Simulation summary

MnBr2 [C2/m], +0.8% biaxial strain in the (001) plane by LDA+U -> maximum site-projected spin moment 4.564 μB; vs experiment: unstrained MnBr2 (trigonal, P-3m1): ordered moment = 5 μB (for Mn, 1.35 K)
Si2As3PO14 [P1], +2% biaxial strain in the (001) plane by DFT (PBEsol) -> theoretical E_gap 2.44 eV
alpha-NaS [P-62m], +2.4% biaxial strain in the (0001) plane by DFT (PBE) -> volume per atom 23.8 Å^3/atom; vs experiment: unstrained NaS (R-3m): volume = 26.23 Å³/atom (diffraction)
YCd3 [Fm-3m], at 1 GPa by DFT (PBEsol) -> lowest zone-centre optic mode frequency (negative when imaginary) 102.5 1/cm
AlSb [P4/mmm] by DFT (PBEsol) -> E_f 0.18 eV/atom; vs experiment: AlSb (zincblende, F-43m): formation enthalpy = -50.2 kJ/mol, or -0.26 eV/atom (300 K)
TeSe [Imma] by BLYP (remark: doubtful: it includes the strain energy of another functional's geometry) -> E_f 0.27 eV/atom
AlBNSb [P3m1] by rVV10 -> E_f 0.21 eV/atom
W6Mn6C [Fd-3m] by DFT (PBE) -> E_f -0.07 eV/atom
SrMn2Al2O7 [C2/c] by r2SCAN meta-GGA -> net magnetic moment μ 0.67 μB/atom
SnSi2C3 [P3m1] by DFT-LDA -> near-Fermi-level density of states (DOS, window half-width ≈ 0.2 eV) 0.154 states/eV per atom
KSc3VP4 [P-43m], +2.4% biaxial strain in the (001) plane by DFT-LDA -> near-Fermi-level density of states (DOS, window half-width ≈ 0.2 eV) 1.113 states/eV per atom, energy relative to the unstrained structure 4.578 meV atom⁻¹, ⟨σ∥⟩ (tension positive) 1.235 GPa
Ta3VN4O4 [Cm], -1.5% uniaxial strain along [010] by RPBE -> energy relative to the unstrained structure 2.344 meV atom⁻¹, tension-positive uniaxial stress -3.683 GPa
WMo2S4Se2 [P3m1], +0.75% uniaxial strain along [1-100] by DFT (PBE) -> hole effective mass (harmonic mean over directions) 0.902 m_0
Rb4TiPtBr12 [P-3m1] by DFT (PBEsol) -> volume per atom 32.1 Å^3/atom
Dy2FeRh2Sn5 [Cmc2_1] by DFT (PBE) -> E_f -0.53 eV/atom
CdHgTe2 [P-4m2], -1% biaxial strain in the (100) plane by SevenNet-0+D3(BJ) (machine-learned potential) -> energy relative to the unstrained structure 1.005 meV atom⁻¹, ⟨σ∥⟩ (tension positive) -0.452 GPa